1. monoclinic Ta2NbCN2 [No. 6]: r²SCAN+SOC atomic volume 12 Å3/atom
2. YInGa [P3m1]: AM05 atomic volume 22 Å3/atom
3. 1T-palladium diselenide [No. 164]: r²SCAN+rVV10 atomic volume 20 Å3/atom [experiment: PdSe2 (Pbca): volume 21.20 Å³/atom (diffraction)]
4. rhombohedral RbLi2SbBr6 [No. 148]: MS2 atomic volume 34 Å3/atom
5. hexagonal tin silicide Sn5Si [No. 189]: HSE atomic volume 25 Å3/atom
6. monoclinic ordered Ba0.5Ca0.5AuAs0.25P0.75 [No. 8]: r²SCAN atomic volume 24 Å3/atom
7. trigonal In4Ga2As3Sb3 [No. 156]: GGA-PBEsol atomic volume 29 Å3/atom
8. cubic strontium zirconium aluminum oxide Sr2ZrAlO6 [No. 225]: rMS-RPBEl atomic volume 13 Å3/atom
9. tetragonal Ca-Ir-Ru-Sn compound CaIrRuSn2 [No. 119]: vdW-DF3-opt1 atomic volume 21 Å3/atom
10. tetragonal Ta-Ni compound Ta2Ni [No. 139]: HSE atomic volume 15 Å3/atom [experiment: Ta2Ni (I4/mcm): volume 15.55 Å³/atom (diffraction)]
11. monoclinic TaNb3B3C [No. 8]: HSE atomic volume 11 Å3/atom
12. Al4NP3 [Amm2], -0.75% biaxial strain in the (001) plane: r²SCAN atomic volume 17 Å3/atom
13. orthorhombic Ni-Pd compound NiPd5 [No. 65]: HSE atomic volume 15 Å3/atom
14. cubic Li-Nb-Pt-Hg compound LiNbPtHg [No. 216]: LC-ωPBE atomic volume 15 Å3/atom
15. cubic calcium magnesium selenide CaMg3Se4 [No. 221]: DFT-LDA atomic volume 21 Å3/atom
16. orthorhombic Nb-Ru compound NbRu [No. 65]: GGA-PBEsol atomic volume 15 Å3/atom [experiment: NbRu (P4/mmm): volume 15.88 Å³/atom (diffraction)]